Computed values

We ran r2SCAN meta-GGA on GeO2 (C2/m) and found that its volume is 11.0 Å³ per atom. In the lab, GeO2 (P42/mnm) shows a volume of 9.23 Å³/atom (diffraction).
We ran r2SCAN meta-GGA on Ta7Sn3O20 (Cc) and found that its volume is 12.9 Å³ per atom.
We ran r2SCAN meta-GGA on Ni5Fe4 (C2/m) and found that its volume is 11.2 Å³ per atom.
When Sn3Ca7O2 (Cmmm) is calculated with r2SCAN meta-GGA, the volume is 23.5 Å³ per atom.
When SrGe2B2O8 (Pnma) is calculated with r2SCAN meta-GGA, the volume is 11.8 Å³ per atom. Experimentally, it has a volume of 11.79 Å³/atom (293 K, diffraction).
We ran r2SCAN meta-GGA on Zr3Gd10Ca3S24 (P2/m) and found that its volume is 25.6 Å³ per atom.
When SrCaSiB2O7 (Cmm2) is calculated with HSEsol, the volume is 10.4 Å³ per atom.
We ran r2SCAN meta-GGA on Zr5Li2O2 (R3m) and found that its volume is 15.9 Å³ per atom.
We ran HSE06 hybrid DFT on Hg2CuPCl2 (Fdd2) and found that its volume is 28.2 Å³ per atom.
When MgBa2H2O2 (I4/mmm) is calculated with HSE06 hybrid DFT, the volume is 16.7 Å³ per atom.
We ran r2SCAN meta-GGA on Co3Ir2 (C2/m) and found that its volume is 12.5 Å³ per atom.
We ran r2SCAN meta-GGA on Ta2Sc4C4O (P-3m1) and found that its volume is 12.8 Å³ per atom.